Computed values

rhombohedral ordered Mg0.5Zn0.5O (R3m), +1.2% (0001) biaxial strain | r2SCAN meta-GGA | volume: 12 Å³ per atom
W2Mo2S3Se5 (P3m1), -1.5% biaxial strain in the (0001) plane | PET-OMat-S+D3(BJ) (machine-learned potential) | strain energy Es: 6.319 meV/atom | average in-plane stress (σxx + σyy)/2 (tensile > 0): -3.652 GPa
triclinic TeSe5 (P1), uniaxial ε_[001] = -3%, ε⊥ = 0 | DFT (PBEsol) (remark: doubtful) | average high-frequency dielectric constant: 34.87 | directionally averaged long-wavelength refractive index: 5.905
monoclinic Sc2AlN3 (scandium aluminum nitride) (C2/m) | DFT (PBE) | density ρ: 4.140 g/cm³ | mean nearest-neighbour (NN) spacing: 2.142 Å | lattice constant a: 16.10 Å | unit-cell edge length b: 3.101 Å | unit cell dimension c: 5.407 Å | lattice angle β of the conventional cell: 109.2 °
monoclinic ordered Ge0.5Si0.5O2 (P2_1/c) | RPBE | calculated Eg^dir: 2.847 eV
trigonal GeSi2 (P-3m1), -1.2% (0001) biaxial strain | HSE06 hybrid DFT | calculated Eg^dir: 1.898 eV
CaCu5-type YNi5 | DFT (PBEsol) | formation energy from the elements: -0.3 eV per atom; vs lab value: formation enthalpy -204.6 kJ/mol (298 K, experimental value quoted from Pasturel et al.)
orthorhombic ZnCdSeTe (Pmm2), uniaxially strained by -1% along [010] | HSEsol | calculated bandgap energy: 1.5 eV